First-principles data

Task: estimate the LDA result for Cu2Ag5In3 in Pm (+1.5% biaxial strain in the (001) plane).
Answer: electronic density of states near the Fermi level (within about 0.2 eV) 0.331 states/eV per atom

Q: What does Stillinger-Weber (force field) give for Hg4SSe2Te in #6?
A: The V/N is 28.6 Å³/atom.

Q: What does PBE give for Al4As3Sb in #8 (remark: doubtful: it includes the strain energy of another functional's geometry)?
A: The E_f is -0.37 eV atom⁻¹.

Q: What does LDA give for cubic BAs (remark: without LO-TO splitting)?
A: The highest optical phonon frequency at Γ is 702 cm⁻¹.
When it is measured, the highest zone-centre phonon is 698 cm⁻¹ (zinc blende, single crystal, 294 K, Raman spectroscopy).

Task: estimate the PBEsol result for RuTi in Pm-3m (on the lattice of RuAl).
Answer: electronic density of states near the Fermi level (within about 0.2 eV) 0.244 states/eV per atom and average band velocity magnitude at EF 8.019 10⁵ m/s

Task: estimate the r2SCAN result for Sr2ZnWO6 in #225.
Answer: V/N 12.6 Å³/atom
Experimentally, it has a volume of 12.59 Å³/atom (diffraction).

Task: estimate the PET-OMat-S (machine-learned potential) result for L12 Pt3Ga (-1.5% uniaxial strain along [111]).
Answer: V/N 15.2 Å³/atom
In experiments on unstrained Pt3Ga (P4/mbm), the volume is 14.76 Å³/atom (diffraction).

Task: estimate the MACE-MPA-0 (machine-learned potential) result for Sr3SiS in #156.
Answer: V/N 35.8 Å³/atom

Q: What does PBE give for HfTiNbN3 in #63 (remark: doubtful: it includes the strain energy of another functional's geometry)?
A: The energy per atom referenced to the I4mm atomic arrangement is 6.260 meV atom⁻¹.

Q: What does PBE give for Mn in #229 (remark: doubtful)?
A: The total magnetic moment per atom is 0.81 Bohr magnetons per atom.

Q: What does PBEsol give for RuNbS4 in #187 (remark: doubtful: it includes the strain energy of another functional's geometry)?
A: The E_f is -0.66 eV atom⁻¹.

Task: estimate the PBE result for Ta5Cr3Al2C6 in #156 (+1.5% biaxial strain in the (0001) plane) (remark: doubtful).
Answer: electronic density of states near the Fermi level (within about 0.4 eV) 0.466 states/eV per atom, spin polarisation near the Fermi level 36.39 %, highest spin moment of any atom 1.844 Bohr magnetons and elastic strain energy 5.981 meV atom⁻¹

Q: What does GW (G₀W₀@PBE) give for LaYSc2O6 in Cm?
A: The theoretical direct band gap is 4.990 eV.

Task: estimate the HSE06@PBE result for Cs2Cd2Cl3Br3 in #187.
Answer: theoretical direct band gap 4.255 eV

Q: What does LDA give for SnCdSe2 in P4mm?
A: The electronic density of states near the Fermi level (within about 0.2 eV) is 0.304 states/eV per atom and the average band velocity magnitude at EF is 3.822 10⁵ m/s.

Q: What does PET-OMAD-S (machine-learned potential) give for CaGa2Se4 in I-4?
A: The G_VRH is 13.73 GPa, the Young's modulus E in the Hill approximation is 35.19 GPa, the elastic stiffness c11 is 66.87 GPa, the elastic stiffness c12 is 18.79 GPa, the elastic stiffness c13 is 20.05 GPa and the elastic stiffness c33 is 23.55 GPa.